{"compound": "CsAt(110) surface", "space_group": "Pm-3m", "method": "r²SCAN+rVV10", "semilocal electron affinity [eV]": 1.57, "semilocal ionisation energy [eV]": 5.14}
{"compound": "LuCuO2", "space_group": "R-3m", "system": "neutral vacancy on the oxygen sublattice (V_O)", "method": "r²SCAN", "change of the net moment by a vacancy [μB]": 0.00}
{"compound": "V3(PO4)2", "space_group": "Pmna", "method": "r²SCAN+U", "energy of formation [eV/atom]": -2.4}
{"compound": "CuMg2AlS4", "space_group": "Pmn2_1", "method": "the study of doping limits (r²SCAN, against HSE06's band edges)", "p-type doping limit above the valence-band top [eV]": 0.81, "n-type doping limit below the conduction-band bottom [eV]": 1.32}
{"compound": "RbCa3FeTa3O13(001) surface", "space_group": "P2_1", "method": "the study of adsorption in HSE06+D4 (starting from r²SCAN's structures)", "adsorption energy of H2O by HSE06+D4 [eV]": -0.73}
{"compound": "Sn", "space_group": "I4/mmm", "method": "r²SCAN+rVV10", "net moment [μB/atom]": 0.0}
{"compound": "Rb8Zn11GeS16", "space_group": "C2", "method": "r²SCAN", "net moment [μB/atom]": 0.0}
{"compound": "CsTaN2", "space_group": "I-42d", "method": "HSE", "computed least direct gap [eV]": 3.26, "computed band gap with spin-orbit coupling [eV]": 3.14, "density [g/cm³]": 6.66, "energy above competing phases [meV/atom]": -182, "lab value": "CsTaN2 (Fd-3m): band gap 2.2 eV (powder, diffuse reflectance)"}
{"compound": "MnCo6Al5", "space_group": "P-3m1", "method": "r²SCAN", "remark": "the magnetic order is undecided", "net moment [μB/atom]": 0.0}
{"compound": "Sc3Zr4N8", "space_group": "C2/m", "method": "r²SCAN", "bulk modulus [GPa]": 204}
{"compound": "Cd2Be3Se4S", "space_group": "P1", "method": "r²SCAN+rVV10", "volume [Å³/atom]": 20}
{"compound": "Sr4Ta2O9", "space_group": "P-3c1", "system": "(0001) surface", "method": "r²SCAN", "surface energy [J/m2]": 0.6}
{"compound": "CuNiO2(01-12) surface", "space_group": "R-3m", "method": "r²SCAN", "surface energy [J/m2]": 0.8}
{"compound": "TaAs2", "space_group": "C2/m", "method": "r²SCAN", "mean surface energy of the equilibrium shape [J/m²]": 1.35, "share of the equilibrium shape on its main form of face [%]": 19, "flatness of the equilibrium shape": 1.21, "elongation of the equilibrium shape": 1.05, "sphericity of the equilibrium shape": 0.93, "formation energy of a 5 nm particle [eV per atom]": -0.341}
{"compound": "Co13Ni3(010) surface", "space_group": "Amm2", "method": "RPBE", "adsorption energy of O by RPBE [eV]": -0.01}
{"compound": "NdMg2", "space_group": "Fd-3m", "system": "hydrogen interstitial (H_i)", "method": "r²SCAN", "remark": "4f moments left out", "binding energy of one added H atom [eV]": 0.48, "volume that one added H atom takes up [Å³]": 3.1, "change of the cell's net moment with one H atom added [μB]": 0.00}
{"compound": "Cs2LuYSi2S8", "space_group": "P1", "method": "HSE", "computed band gap [eV]": 4.0}
{"compound": "AlF2", "space_group": "Imma", "method": "r²SCAN", "volume [Å³/atom]": 14}
{"compound": "Cs3NdO3", "space_group": "C2/m", "system": "nitrogen incorporated on the oxygen sublattice (N_O)", "method": "the study of a defect (r²SCAN+rVV10, against HSE06's band edges)", "defect's formation energy in mid-gap, under the growth that favours it [eV]": 2.66}
{"compound": "Ba7GdAlZrTi6O24", "space_group": "R3m", "method": "r²SCAN", "shear modulus [GPa]": 74, "Young's modulus [GPa]": 188}
{"compound": "Mn2CrSbO6(0001) surface", "space_group": "R3", "method": "r²SCAN+U", "surface energy [J/m2]": 0.8}
{"compound": "HgIn2SnS6", "space_group": "I4_1/amd", "system": "silver interstitial (Ag_i)", "method": "r²SCAN+rVV10", "remark": "may include the filling of a band", "binding energy of one added Ag atom [eV]": 0.05}
{"compound": "PaNb7B8O32", "space_group": "I-42m", "method": "r²SCANh", "computed band gap with spin-orbit coupling [eV]": 3.98, "density [g/cm³]": 5.65, "energy above competing phases [meV/atom]": 26}
{"compound": "Ag3VO4", "space_group": "I-42m", "method": "HSE", "computed least direct gap [eV]": 2.36, "computed band gap with spin-orbit coupling [eV]": 1.98}
{"compound": "ordered Sr0.5Ca0.5O2", "space_group": "P4/mmm", "method": "HSE", "computed least direct gap [eV]": 4.80, "computed band gap with spin-orbit coupling [eV]": 4.78}
{"compound": "Sc17Zr18Re", "space_group": "P312", "method": "GGA-PBEsol", "density [g/cm³]": 5.34, "energy above competing phases [meV/atom]": 58, "states at Fermi level [per eV per atom]": 1.24}
{"compound": "CsW3Te3(10-10) surface", "space_group": "P6_3/m", "method": "r²SCAN+rVV10", "surface energy [J/m2]": 0.3}
{"compound": "Hf3N4", "space_group": "Pnma", "method": "r²SCAN", "shear modulus [GPa]": 129, "Young's modulus [GPa]": 329}
{"compound": "Tl2Ti2O7", "space_group": "Fd-3m", "method": "HSE", "volume [Å³/atom]": 12}
{"compound": "Pd5Cu2Si(041) surface", "space_group": "Pbam", "method": "r²SCAN", "surface energy [J/m2]": 1.6}
{"compound": "VBO4", "space_group": "I-4", "method": "HSE", "energy of formation [eV/atom]": -2.4}
{"compound": "CaMn(BO3)2", "space_group": "R-3", "method": "r²SCAN", "density [g/cm³]": 3.53, "energy above competing phases [meV/atom]": 17, "cohesive energy [eV/atom]": 6.11}